DFT results

Task: estimate the DFT (PBE) result for the (001) monoclinic Ge1 O4 Si1 surface [P2<sub>1</sub>, no. 4] (21.4 Å thin film).
Answer: EA 5.50 eV

Task: estimate the r2SCAN meta-GGA result for a W-on-Ti substitution (WTi) (next to 4 C and 2 N) in monoclinic C2 N3 Ti5 [C2/m, no. 12] (1 out of 15).
Answer: electronic DOS in a window of about ±0.4 eV centered on the Fermi energy 0.316 states/eV per atom

Q: What does DFT (PBEsol) give for the (11-20) surface of Mn2IrCoGe2 [P-6m2] (8.3 Å film)?
A: The net magnetic moment μ is 1.17 Bohr magnetons per atom.

Task: estimate the DFT (PBE) result for beta-brass (CuZn).
Answer: volume per atom 13.1 A^3/atom
When it is measured, the volume is 12.77 Å³/atom (diffraction).

Task: estimate the DFT-LDA result for a Ti-on-Al substitution (TiAl) in corundum (Al<sub>2</sub>O<sub>3</sub>) (1 out of 16) (remark: doubtful: it includes the strain energy of another functional's geometry).
Answer: ΔE<sub>sub</sub> 1.62 eV

Task: estimate the DFT (PBE) result for the (001) orthorhombic Cr1 Fe2 surface [Fmmm, no. 69] (17.8 Å thin film) (remark: not the ground state).
Answer: electronic DOS in a window of about ±0.2 eV centered on the Fermi energy 1.009 states/eV per atom, spin polarisation of the electronic states near the Fermi level 22.72 % and max. atomic spin moment m<sub>s</sub> 2.153 Bohr magnetons

Task: estimate the GLLB-SC result for a 2D slab of monoclinic Mo2 S4 Se2 W1 [Cm, no. 8] (2-layer stack).
Answer: calculated energy gap 1.80 eV

Task: estimate the revTPSS result for a neutral Se monovacancy (VSe) (next to 3 Ti) in trigonal Se4 Sn1 Ti1 [P-3m1, no. 164] (24-site supercell).
Answer: electronic DOS in a window of about ±0.4 eV centered on the Fermi energy 0.369 states/eV per atom

Q: What does PET-OMat-S (machine-learned potential) give for CuAu-ordered GaAlAs<sub>2</sub> [P-4m2, no. 115]?
A: The volume per atom is 23.7 A^3/atom.

Q: What does DFT-LDA give for the (010) orthorhombic Ge1 O4 Sn1 surface [Cmmm, no. 65] (6.6 Å thin film)?
A: The ionization potential (IP) is 8.01 eV.

Q: What does DFT (PBEsol) give for monoclinic Ag1 F3 Li1 N3 Nb2 [C2, no. 5]?
A: The mass density is 5.151 g/cm^3, the avg. NN distance r<sub>NN</sub> is 1.939 Å, the cell length a is 9.192 Å, the cell parameter along the b axis is 5.793 Å, the lattice parameter c is 5.743 Å and the conventional-cell β is 122.6 °.

Q: What does DFT (PBE) give for tetragonal Hf1 N2 Zr1 [P4/mmm, no. 123] (remark: without LO-TO splitting)?
A: The highest-frequency Γ mode without LO–TO splitting is 502 cm-1.